According to DFT (LDA), ordered Mg₀.₅Zn₀.₅O (space group R-3m) has a calculated minimum vertical band gap of 2.941 eV. Experiment gives Mg0.5Zn0.5O (alloy, P63mc) a band gap of 4.5 eV (film).
According to DFT (LDA), PtAgPb (space group Imma) (+0.75% [010]/[100] shear strain) has an electronic density of states near the Fermi level (within about 0.2 eV) of 0.645 states/eV per atom, an energy difference ΔE with respect to the unstrained lattice of 0.060 meV atom⁻¹ and a shearing stress of 0.142 GPa.
According to rev-vdW-DF2, TaMoSTe₃ (space group P3m1) has a cell volume per atom of 24.2 Å³ per atom.
At the PBE+D3(BJ) level, AlB₂N₃ (space group P3m1) shows a cell volume per atom of 10.2 Å³ per atom.
At the DFT-r2SCAN level, TiSiO4 (space group Cmmm) (remark: doubtful: it includes the strain energy of another functional's geometry) shows a formation enthalpy of -2.98 eV/atom.
At the PET-OMat-S (machine-learned potential) level, Sr₂SnTiO₆ (space group Fm-3m) (at 10 gigapascals) shows a cell volume per atom of 12.4 Å³ per atom.
At the MACE-MPA-0 (machine-learned potential) level, Fe₂CuAl (space group Pmmm) shows a formation enthalpy of -0.08 eV/atom.
According to WC, cubic SrZrO₃ (space group Pm-3m) has a cell volume per atom of 14.1 Å³ per atom. Experimentally, SrZrO3 (Pnma) has a volume of 13.79 Å³/atom (diffraction).
At the SCAN level, rutile SnO₂ (space group P4₂/mnm) shows a formation enthalpy of -1.93 eV/atom. As measured, it has a formation enthalpy of -580.7 kJ/mol (tetragonal, 298 K).
At the DFT (LDA) level, MnS (space group I-4m2) (remark: doubtful: the gap is so narrow that the bands may be inverted) shows an orientationally averaged effective hole mass (harmonic average) of 0.713 m_e.
According to r²SCAN+D3(BJ), PbF₄ (space group I4/mmm) (at 8 gigapascals) has a cell volume per atom of 12.5 Å³ per atom. As measured, PbF4 (I4/mmm) at ambient pressure has a volume of 14.48 Å³/atom (diffraction).
At the DFT-PBE level, cubic LaAlO₃ (-2% [110] uniaxial strain) shows an electron effective mass of 0.56 m_e.
At the revPBE level, Mn₂ZrTiO₆ (space group R3) shows a maximum local spin moment of 4.209 μ_B.
At the optB88-vdW level, LiCuIBr (space group P3m1) (remark: doubtful) shows an orientationally averaged effective hole mass (harmonic average) of 0.709 m_e.
At the DFT-PBEsol level, rocksalt LaN shows a polycrystalline shear modulus in the Voigt-Reuss-Hill approximation of 72.68 GPa, a polycrystalline Young's modulus (Hill) of 183.6 GPa, an elastic constant C11 of 225.2 GPa, an elastic constant C12 of 81.30 GPa, an elastic constant C44 of 73.16 GPa and a ν (Hill average) of 0.263.
According to rSCAN, SnSiGe2 (space group P-4m2) (-1% uniaxial strain along [100]) has a cell volume per atom of 24.7 Å³ per atom.